{"compound": "V₂Se₅", "space_group": "I4/mmm", "system": "pressure: 6 GPa", "method": "revPBE", "calculated band gap Eg [eV]": 0.00}
{"compound": "ordered Sc₀.₂₅In₀.₅Ga₀.₂₅N", "space_group": "P3m1", "system": "pressure: 5 GPa", "method": "PBE", "lowest q = 0 optical phonon frequency ν_opt (minus sign if imaginary) [1/cm]": 62.90}
{"compound": "Sc₃AlO₆", "space_group": "R3", "method": "LDA", "remark": "doubtful", "electron effective mass [m_0]": 2.49}
{"compound": "Sr₂ZrPbO₆", "space_group": "P4/mmm", "method": "LDA", "D_calc [g/cm^3]": 6.657, "mean NN distance [angstrom]": 2.225, "cell length a [angstrom]": 5.847, "unit-cell parameter c [angstrom]": 4.157, "mean distance between the lead site and the 6 closest atoms [angstrom]": 2.094}
{"compound": "RuGe", "space_group": "Pm3̄m", "system": "using the RuSi cell parameters", "method": "MACE-MPA-0 (machine-learned potential)", "B0 [GPa]": 376}
{"compound": "PdInAl", "space_group": "F-43m", "method": "SevenNet-0 (machine-learned potential)", "lowest q = 0 optical phonon frequency ν_opt (minus sign if imaginary) [1/cm]": 140.3}
{"compound": "ordered W₀.₅Mo₀.₅S₂", "system": "two-dimensional structure, uniaxial ΔL/L0 = -1.5% along the in-plane direction orthogonal to a shortest lattice vector", "method": "PBE", "lateral strain ε_lat (in-plane) [%]": 0.357}
{"compound": "BaSrHfRuO₆", "space_group": "F4̄3m", "method": "PBE", "D_calc [g/cm^3]": 7.362, "mean NN distance [angstrom]": 2.188, "cell length a [angstrom]": 8.152, "mean distance between the ruthenium site and the 6 closest atoms [angstrom]": 2.006}
{"compound": "Gd₅Cd₂Sb₆", "space_group": "Pbam", "method": "PBE+U", "E_f [eV per atom]": -0.80}
{"compound": "ScMnSe₃", "space_group": "C2/m", "method": "rev-vdW-DF2", "total magnetic moment per atom [μB per atom]": 0.00}
{"compound": "Mn6SnBi", "space_group": "P-6m2", "system": "-3% biaxial strain in the (11-20) plane, other dimensions held", "method": "LDA", "remark": "doubtful", "electronic density of states near the Fermi level (within about 0.2 eV) [states/eV per atom]": 0.922, "spin polarisation in the vicinity of the Fermi level [%]": 4.28}
{"compound": "rock-salt SrSe", "space_group": "Fm-3m", "system": "-2.4% uniaxial strain along [001]", "method": "PBEsol", "lowest q = 0 optical phonon frequency ν_opt (minus sign if imaginary) [1/cm]": 131.2, "orientationally averaged electronic relative permittivity εr,∞": 5.454, "direction-averaged n(0)": 2.335, "birefringence (ne − no)": 0.015, "expt.": "unstrained SrSe (Fm-3m): refractive index = 2.22 (at 589 nm); unstrained SrSe (rock-salt, Fm-3m): electronic permittivity = 4.9"}
{"compound": "Ge3Si3N8", "space_group": "P-6", "system": "+2% uniaxial strain along [0001]", "method": "PET-OMat-S (machine-learned potential)", "strain energy [meV atom⁻¹]": 5.757, "tension-positive uniaxial stress [GPa]": 7.887}
{"compound": "SiO₂ (silica)", "space_group": "Pna2₁", "method": "PBE", "calculated direct band gap [eV]": 5.662, "expt.": "SiO2 (P42/mnm): optical gap = 8.75 eV (single crystal, 290 K, optical absorption threshold)"}
{"compound": "ordered Sn₁.₅Ge₁.₅N₄", "space_group": "R3", "system": "-0.8% (0001) biaxial strain", "method": "PBEsol", "mean atomic volume [Å³ per atom]": 12.9}
{"compound": "β-Si3N4", "space_group": "P63/m", "system": "+0.8% biaxial strain in the (0001) plane", "method": "PBEsol", "cell length a [angstrom]": 7.688, "unit-cell parameter c [angstrom]": 2.902, "D_calc [g/cm^3]": 3.137, "mean NN distance [angstrom]": 1.744, "minimum distance from N to its nearest neighbors [angstrom]": 1.744, "longest N bond length in the first coordination shell [angstrom]": 1.751, "expt.": "unstrained Si3N4 (P63/m): a = 7.602, c = 2.906 Å (150 K, diffraction); unstrained Si3N4 (β, hexagonal, P63/m): density = 3.19 g/cm³ (theoretical density)"}
{"compound": "Ca₃BiVO₇", "space_group": "I4mm", "method": "AM05", "total magnetic moment per atom [μB per atom]": 0.05}
{"compound": "FePd (iron palladium)", "space_group": "R3̄m", "system": "ferromagnetic", "method": "r2SCAN", "total magnetic moment per atom [μB per atom]": 1.64, "expt.": "FePd (disordered fcc, Fm-3m): saturation moment per atom = 1.5 μB (298 K, atomically disordered)"}
{"compound": "TaGeSi", "space_group": "I4mm", "method": "SevenNet-0 (machine-learned potential)", "mean atomic volume [Å³ per atom]": 15.9}
{"compound": "RuCo₃GeSi₃", "space_group": "R3", "system": "+1.5% (0001) biaxial strain", "method": "PBEsol", "mean atomic volume [Å³ per atom]": 11.7}
{"compound": "ordered In₀.₂₅Ga₀.₇₅Se₀.₇₅S₀.₂₅", "space_group": "P3m1", "system": "-1% (0001) biaxial strain", "method": "PET-OMat-S+D3(BJ) (machine-learned potential)", "remark": "without LO-TO splitting", "highest optical phonon frequency at Γ [1/cm]": 316}
{"compound": "TiW", "space_group": "P2₁/m", "method": "PET-MAD-S 1.6 (machine-learned potential)", "mean atomic volume [Å³ per atom]": 16.2}
{"compound": "chalcopyrite lithium indium diselenide", "space_group": "I4̄2d", "method": "PBEsol", "remark": "doubtful", "unit-cell parameter c [angstrom]": 11.67, "expt.": "a = 5.807, c = 11.81 Å (powder)"}
{"compound": "Sn3Se2Te", "space_group": "Immm", "method": "PBE", "D_calc [g/cm^3]": 6.048, "mean NN distance [angstrom]": 3.038, "cell length a [angstrom]": 4.355, "cell length b [angstrom]": 6.190, "unit-cell parameter c [angstrom]": 13.07, "mean distance between the tin site and the 6 closest atoms [angstrom]": 3.087}
{"compound": "NaTi2CAs", "space_group": "P4mm", "system": "on the lattice of NaTi2CP", "method": "PBEsol", "remark": "without LO-TO splitting", "highest optical phonon frequency at Γ [1/cm]": 608}
{"compound": "GeSi11C2", "space_group": "R3m", "method": "PBEsol", "E_f [eV per atom]": 0.26}
{"compound": "TaNbCo6", "space_group": "P4/mmm", "method": "PW91", "electronic density of states near the Fermi level (within about 0.2 eV) [states/eV per atom]": 1.048}
{"compound": "GeSi₂", "space_group": "P3̄m1", "system": "uniaxially strained by -1.2% along [11̄00]", "method": "GFN1-xTB (tight binding)", "mh* (harmonic average over directions) [m_0]": 0.234, "strain energy [meV atom⁻¹]": 1.163, "tension-positive uniaxial stress [GPa]": -1.369}
{"compound": "CrVAs₂Cl₂", "space_group": "P6̄m2", "system": "+1% [112̄0] uniaxial strain, lateral dimensions fixed", "method": "LDA", "remark": "doubtful", "electronic density of states near the Fermi level (within about 0.4 eV) [states/eV per atom]": 0.597, "largest atomic spin magnetic moment [μB]": 0.755}
{"compound": "Ga4TeSeS2", "space_group": "P3m1", "system": "+2% uniaxial strain along [1-100], other dimensions held", "method": "PET-OMAD-S+D3(BJ) (machine-learned potential)", "lowest q = 0 optical phonon frequency ν_opt (minus sign if imaginary) [1/cm]": 22.83}
{"compound": "MoTiTe₄", "space_group": "P4/mmm", "system": "under biaxial strain of +1.5% in the (001) plane, other dimensions fixed", "method": "vdW-DF-cx", "total magnetic moment per atom [μB per atom]": 0.40}
{"compound": "Ga-jadeite (NaGaSi₂O₆)", "system": "uniaxially strained by +2.25% along [100]", "method": "HSE06@PBE", "calculated direct band gap [eV]": 5.874}